First-principles data

[TASK] MgCdSSe (P3m1), at 6 GPa: calculated band gap = 3.61 eV
[HSE] MgTi4AlC2 (P-6m2): calculated band gap = 0.00 eV
[HSE] CuBiTiS4 (Imma), in the CuBiHfS4 lattice: calculated band gap = 0.70 eV
[optB86b-vdW] Nb2Ti2CN2 (Imm2): calculated band gap = 0.00 eV
[HSE] AlB2N3 (P3m1), uniaxially strained by +1% along [11-20]: calculated band gap = 4.37 eV
[r2SCAN+rVV10] RbKAg2Se2 (P4mm): calculated band gap = 0.90 eV
[HSE] LaIn2BiTe3S (Pm): calculated band gap = 0.65 eV
[r2SCAN+SOC] RhPt2Zn (Cmmm): calculated band gap = 0.00 eV
[HISS] Cs2Ac2SeS3 (Pm): calculated band gap = 3.71 eV
[HSE] Mg2Cd5Te7 (Imm2): calculated band gap = 2.07 eV
[LDA] Pb3SnO6 (R-3), under 1.5 GPa pressure: calculated band gap = 0.92 eV
[HSE] Ta2O5 (Cmmm): calculated band gap = 3.68 eV; vs lab value: Ta2O5 (phase not stated): band gap 4.0 eV (n-type)
[CAM-B3LYP] Cd2Be2S3Se (Amm2), under 2.5 GPa pressure: calculated band gap = 5.37 eV
[HSE] NiAl2 (P-62m), on the lattice of IrAl2: calculated band gap = 0.00 eV
[HSE] BeZnSi2As4 (I-4): calculated band gap = 1.77 eV
[HSE] α-AgGaO2 (R-3m), -1% biaxial strain in the (0001) plane: calculated band gap = 2.04 eV; vs lab value: unstrained AgGaO2 (3-layer polytype, R-3m): band gap 2.5 eV (powder, diffuse reflectance)
[vdW-DF-cx] Ba4Zr3PbO12 (Im-3m), +1.6% axial strain along [111] at fixed cross-section: calculated band gap = 2.09 eV
[HSE] Mg3CuAg2 (P4/mmm): calculated band gap = 0.00 eV
[LDA] Sr2ZnCd3Al2Si2 (C2): calculated band gap = 0.00 eV
[GGA-PBEsol] Sn2GeSi2 (R-3m), (0001) plane strained biaxially by -0.8%: calculated band gap = 0.00 eV
[PBEsol+DMFT] SrRh2P2 (P3221): calculated band gap = 0.00 eV
[HSE] B3 BeS, (111) plane strained biaxially by -1%: calculated band gap = 4.09 eV; vs lab value: unstrained BeS (F-43m): band gap 5.5 eV
[r2SCAN+D3(BJ)-ATM] MgY2SiO6 (I4/m), in the MgLa2SiO6 lattice: calculated band gap = 4.05 eV
[evGW@r2SCAN] RbLiGeF6 (P312): calculated band gap = 12.58 eV
[SCAN] Cs2Y2S3Te (P3m1): calculated band gap = 1.27 eV
[SCAN+rVV10] YCuIn (P63/mmc): calculated band gap = 0.00 eV
[DD-RSH-CAM] AlIn2N3 (Imm2): calculated band gap = 1.61 eV
[sX-LDA] BiSbSe2Te (P21/m): calculated band gap = 0.64 eV; vs lab value: BiSbSe2Te (alloy, R-3m): band gap 0.26 eV (5 K, onset of infrared transmittance)
[RS-DDH] NaInS2 (P-3m1): calculated band gap = 3.11 eV; vs lab value: NaInS2 (R-3m): band gap 2.3 eV
[evGW@r2SCAN] Pb2Sn2SeSTe2 (Pm) (remark: doubtful: the cells may differ in a second way, such as a distortion that only some of them made, so their differences needn't come from the stated change): calculated band gap = 0.47 eV
[HSE] Ca4TaNbN6 (C2): calculated band gap = 1.92 eV
[HSE] TiIrRhCu (Pmmm): calculated band gap = 0.00 eV